Crystal, Symmetry, System, Theory, Remark, Result, observed
ScIrSb, P-62m, -, r2SCAN meta-GGA, -, lowest zone-center optical phonon frequency (negative if imaginary) -56.76 cm^-1, -
Pb2SSe, Pmm2, -, GGA-PBE, -, lowest zone-center optical phonon frequency (negative if imaginary) -40.49 cm^-1, -
WRe, Cmmm, +1% biaxial strain in the (100) plane, GGA-PBE, -, lowest zone-center optical phonon frequency (negative if imaginary) 89.60 cm^-1, -
SnGeS2, Pmn21, -, DFT-LDA, -, lowest zone-center optical phonon frequency (negative if imaginary) 48.14 cm^-1, -
PbSn, R-3m, -3% biaxial strain in the (10-10) plane, MACE-MPA-0 (machine-learned potential), -, lowest zone-center optical phonon frequency (negative if imaginary) 31.19 cm^-1, -
ZrTaPdZn, P4mm, -, MACE-MPA-0 (machine-learned potential), -, lowest zone-center optical phonon frequency (negative if imaginary) 94.54 cm^-1, -
Si2N2O, Cmc21, -, r2SCAN meta-GGA, -, lowest zone-center optical phonon frequency (negative if imaginary) 184.7 cm^-1, -
MgNi2O3, P-3m1, -, GGA-PBEsol, -, lowest zone-center optical phonon frequency (negative if imaginary) 162.1 cm^-1, -
Mg2PdZn, P4/mmm, -3% uniaxial strain parallel to [110], GGA-PBEsol, -, lowest zone-center optical phonon frequency (negative if imaginary) 107.2 cm^-1, -
HfMoN2, P-6m2, -, r2SCAN meta-GGA, -, lowest zone-center optical phonon frequency (negative if imaginary) 85.19 cm^-1, -
MgCdSn2O6, R3, -, GGA-PBE, -, lowest zone-center optical phonon frequency (negative if imaginary) 111.0 cm^-1, -
alpha-Tl, -, (0001) in-plane biaxial strain of -0.5%, r2SCAN meta-GGA, "doubtful: the k-mesh, or the interpolation on it, may be too coarse", lowest zone-center optical phonon frequency (negative if imaginary) 30.41 cm^-1, -
HfPtSi2, Pmmm, -, GGA-PBEsol, -, lowest zone-center optical phonon frequency (negative if imaginary) 18.49 cm^-1, -
Ba2TiNbO6, Fm-3m, -, SevenNet-l3i5 (machine-learned potential), -, lowest zone-center optical phonon frequency (negative if imaginary) 109.0 cm^-1, -
Na2Au2TeSe, P4mm, at 1 GPa, r2SCAN meta-GGA, -, lowest zone-center optical phonon frequency (negative if imaginary) -75.97 cm^-1, -
HfTe2, P-3m1, -, r2SCAN+rVV10, -, lowest zone-center optical phonon frequency (negative if imaginary) 94.86 cm^-1, -
Zn4SSe2Te, Pm, -, PET-MAD-S 1.6 (machine-learned potential), -, lowest zone-center optical phonon frequency (negative if imaginary) 49.78 cm^-1, -
theta-CuGa2, -, (001) in-plane biaxial strain of +3%, PET-OMat-S (machine-learned potential), -, lowest zone-center optical phonon frequency (negative if imaginary) 54.66 cm^-1, -
In2ZnSnO4, P-3m1, -, MACE-MPA-0 (machine-learned potential), doubtful: it relaxed to a cell whose proportions differ from the given one's by over 8%, lowest zone-center optical phonon frequency (negative if imaginary) 11.57 cm^-1, -
fluorite-type CoSi2, -, -, GGA-PBE, -, lowest zone-center optical phonon frequency (negative if imaginary) 329.5 cm^-1, -
PbLa2ZrO6, I-42m, -, SevenNet-l3i5 (machine-learned potential), -, lowest zone-center optical phonon frequency (negative if imaginary) -269.5 cm^-1, -
Co2Ni, P4/nmm, -, EAM (force field), -, lowest zone-center optical phonon frequency (negative if imaginary) 104.2 cm^-1, -
Ge2SeTe, P4/mmm, -, AM05, -, lowest zone-center optical phonon frequency (negative if imaginary) -105.3 cm^-1, -
rhombohedral Sb, R-3m, -, GGA-PBE, -, lowest zone-center optical phonon frequency (negative if imaginary) 106.3 cm^-1, -
alpha-TeO2, -, (001) in-plane biaxial strain of -0.8%, GGA-PBE, -, lowest zone-center optical phonon frequency (negative if imaginary) 56.84 cm^-1; mean high-frequency relative permittivity 5.650; static refractive index n(0) averaged over directions 2.377; refractive index difference ne − no 0.159, "unstrained TeO2 (P41212): refractive index = 2.26 (at 633 nm); unstrained TeO2 (alpha, tetragonal paratellurite, P41212): electronic permittivity = 5.38 (single crystal, along c, 300 K, FT-IR reflectance); unstrained TeO2 (paratellurite, P41212): size of the birefringence = 0.16 (single crystal, at 589 nm)"
NbW3Ge2Si6, Cm, -, PET-MAD-S 1.6 (machine-learned potential), -, lowest zone-center optical phonon frequency (negative if imaginary) 111.1 cm^-1, -
CdHgSSe, R3m, -, Stillinger-Weber (force field), -, lowest zone-center optical phonon frequency (negative if imaginary) 64.78 cm^-1, -
WNi, P4/mmm, (001) in-plane biaxial strain of +1.6%, r2SCAN meta-GGA, -, lowest zone-center optical phonon frequency (negative if imaginary) 169.3 cm^-1, -
ZnSiN2, P3m1, -, MACE-MPA-0 (machine-learned potential), -, lowest zone-center optical phonon frequency (negative if imaginary) 162.0 cm^-1, -
Al5GaN6, P31m, -1.5% uniaxial strain parallel to [0001], GGA-PBEsol, -, lowest zone-center optical phonon frequency (negative if imaginary) 204.5 cm^-1; mean high-frequency relative permittivity 4.722; static refractive index n(0) averaged over directions 2.173; refractive index difference ne − no 0.041, -
MnFeNi6, P4/mmm, -, PET-OMat-S (machine-learned potential), -, lowest zone-center optical phonon frequency (negative if imaginary) 156.2 cm^-1, -
La2Sn, P63/mmc, -, PET-OMat-S (machine-learned potential), -, lowest zone-center optical phonon frequency (negative if imaginary) 59.34 cm^-1, -